Computed values

Na2AlGaS3Te (space group P1) by vdW-DF3-opt2 => calculated band gap 2.56 eV
Zr2Co (space group I4/mmm) by EAM (force field) => elastic constant C44 70.20 GPa, Poisson's ratio (Hill average) 0.343, longitudinal speed of sound in a polycrystal 4.940 km/s, transverse speed of sound in a polycrystal 2.417 km/s, elastic Debye temperature 306.6 K [experiment: Zr2Co (I4/mcm): Debye temperature = 260 K (polycrystal, calorimetric, T^3 term of low-temperature specific heat at 9 T); Zr2Co (tetragonal CuAl2-type, I4/mcm): transverse speed of sound = 1.736 km/s (300 K, ultrasonic sound velocity)]
ScZrRuCu (space group P4mm) by GGA-PBEsol => volume 16.6 Å³ per atom
YNiGe (space group P4/nmm) by MACE-MPA-0 (machine-learned potential) => lowest optical phonon at the zone centre (negative if imaginary) 80.59 cm⁻¹
LiCd2InSe2S2 (space group Fmm2) by HSE12 => calculated smallest direct gap 2.585 eV
Tl2Ga2S2TeSe (space group Pm) by GGA-PBEsol => mean distance from the Tl site to its 4 nearest neighbours 2.778 Å
ordered Si0.5Ge0.5Cl2 (space group Pmn2_1), +1% biaxial strain in the (100) plane by DFT-LDA => volume 26.0 Å³ per atom
Au6LiAg (space group Cmmm), +1.5% uniaxial strain along [010] by HSE06 hybrid DFT => calculated band gap 0.00 eV
AgAlGeSe4 (space group I-4) by r2SCAN+D3(BJ) (remark: doubtful: it includes the strain energy of another functional's geometry) => energy of formation -0.54 eV per atom
TiPtAuZn (space group I-4m2) by HSE06 hybrid DFT => calculated band gap 0.00 eV
SrInO6I (space group P312) by GGA-PBEsol (remark: without LO-TO splitting) => top optical phonon 678 cm⁻¹
Cs2GeP2 (space group Ibam) by r2SCAN meta-GGA => volume 34.7 Å³ per atom